Computed values

Within DFT-PBE, trigonal Pb₂Si₆CGe₇ (space group P3m1) (at 1.5 GPa) is found to have a calculated band gap of 0.0 eV.
cubic rubidium fluoride (RbF) (space group F-43m) was studied in DFT-PBE, where its density equals 2.792 g/cm³, its mean distance to the nearest neighbour equals 2.722 Å, its lattice constant a equals 6.287 Å and its shortest distance from Rb to another atom equals 2.722 Å. Experimentally, RbF (NaCl structure, Fm-3m) has a density of 3.8665 g/cm³.
Within DFT-PBEsol, tetragonal lead zirconium titanium oxide (Pb₂ZrTiO₆) (space group P4mm) (-2% uniaxial strain along [110]) is found to have a static permittivity of 187. When PbZr0.5Ti0.5O3 (tetragonal perovskite, mainly c-axis oriented, slight rhombohedral content, P4mm) is measured, the static permittivity is 250 (film, along c, 300 K, LCR meter).
Within optB88-vdW, rhombohedral zinc tin nitride (ZnSnN₂) (space group R-3m) (remark: without LO-TO splitting) is found to have a top optical phonon of 532 cm-1.
Within PW91, orthorhombic TaNbAsP (space group Imm2) (-3.6% biaxial strain in the (010) plane, other dimensions held) is found to have a density of states within about 0.2 eV of the Fermi level of 0.137 states/eV per atom.
orthorhombic lead selenide (PbSe) (space group Cmcm) was studied in GW (G0W0 from PBE), where its calculated smallest direct gap equals 1.208 eV. When PbSe (rocksalt, Fm-3m) is measured, the smallest direct gap is 0.29 eV (300 K).
tetragonal dysprosium nickel phosphide (DyNi₉P₂) (space group I4₁/amd) was studied in DFT-PBE, where its energy of formation equals -0.5 eV/atom.
Within PBE+D3(BJ), tetragonal K₂TeBr₆ (space group P4/mnc) is found to have a mean electron mass of 0.62 m_e.